Computed values

According to r²SCAN, trigonal GaBP$_{2}$ (P3m1) (-1.6% biaxial strain in the (11-20) plane) has an atomic volume of 15.4 Å³ per atom.

According to GFN1-xTB (tight binding), In4Al3As4P3 (R3m) (at 1.5 GPa) has an atomic volume of 23.9 Å³ per atom.

At the SevenNet-l3i5 (machine-learned potential) level, tetragonal ZnCdO$_{2}$ (I4$_{1}$/amd) shows an atomic volume of 12.1 Å³ per atom.

At the r²SCAN level, fergusonite LuNbO4 (C2/c) (+1% uniaxial strain along [010]) shows an atomic volume of 11.9 Å³ per atom.

At the r2SCAN+D3(BJ) level, CdSe (P63/mmc) (started as C2/m) shows an atomic volume of 27.1 Å³ per atom. Experiment gives CdSe (P63mc) a volume of 28.05 Å³/atom (diffraction).

According to GGA-PBEsol, orthorhombic Ag$_{3}$TeSe$_{4}$ (Cmmm) (-0.5% uniaxial strain along [001]) has an atomic volume of 21.2 Å³ per atom.

At the r2SCAN+D3(BJ)-ATM level, monoclinic Zn$_{2}$CaCs$_{2}$S$_{4}$ (C2/m) shows an atomic volume of 26.2 Å³ per atom.

According to r²SCAN, ordered Sr0.5Ca1.5Si0.5Ge0.5 (No. 6) has an atomic volume of 29.2 Å³ per atom.